{"compound": "BiB3O6", "space_group": "Pca21", "measured": "BiB3O6 (C2): volume = 11.13 Å³/atom (diffraction)", "method": "HSE06", "volume per atom [Å³ per atom]": 8.8}
{"compound": "CaCu3Co4O12", "space_group": "#204", "method": "r²SCAN", "enthalpy of formation [eV per atom]": -1.27}
{"compound": "Zr4C2SCl3(0001) surface", "space_group": "#164", "method": "r²SCAN", "work function Φ [eV]": 4.99}
{"compound": "VS3", "space_group": "P21/m", "method": "r2SCAN+rVV10", "mass density [g cm⁻³]": 3.43, "E_compound − E_competing phases [meV atom⁻¹]": 23, "cohesive energy per atom [eV per atom]": 4.33}
{"compound": "MgUHf22O24N16(0 1 0) surface", "space_group": "#6", "method": "r²SCAN", "surface energy γ [J/m^2]": 1.29}
{"compound": "SnSi2Se4S2", "space_group": "#72", "method": "r²SCAN", "mass density [g cm⁻³]": 3.25, "E_compound − E_competing phases [meV atom⁻¹]": 40, "cohesive energy per atom [eV per atom]": 3.70}
{"compound": "Y18FeMo5O36", "space_group": "P-3", "method": "r2SCAN+U", "enthalpy of formation [eV per atom]": -3.45}
{"compound": "Au2AlO2(01-11) surface", "space_group": "#164", "method": "r²SCAN", "surface energy γ [J/m^2]": 1.01}
{"compound": "LiAlB8(1 1 0) surface", "space_group": "#31", "method": "r²SCAN", "surface energy γ [J/m^2]": 2.06}
{"compound": "CaDyOs2Si2", "space_group": "#129", "method": "r²SCAN", "remark": "4f moments left out", "net magnetization [μ_B/atom]": 0.00}
{"compound": "C16 Zr2Ni", "space_group": "I4/mcm", "system": "(101) surface, no spin", "method": "r²SCAN", "work function Φ [eV]": 3.52}
{"compound": "HgAu2SiTe4", "space_group": "#121", "method": "r2SCAN+rVV10", "calculated band gap Eg [eV]": 0.00}
{"compound": "monoclinic TlInS2(0 0 1) surface", "method": "r2SCAN+rVV10", "ionization potential [eV]": 6.04}
{"compound": "PbHf2O6", "space_group": "P42/mnm", "system": "(110) surface", "method": "HSE06, as a correction to r2SCAN+rVV10", "E_vac − E_VBM (HSE06) [eV]": 8.63, "E_vac − E_CBM (HSE06, most stable face) [eV]": 5.38}
{"compound": "ZnTi3N4", "space_group": "#160", "system": "neutral Zn vacancy (V_Zn), in the zinc-rich limit", "method": "r²SCAN", "defect formation energy [eV]": 0.37}
{"compound": "Y6Hf12Ga4N9", "space_group": "#12", "method": "PBEsol", "G [GPa]": 103, "Young's modulus [GPa]": 253}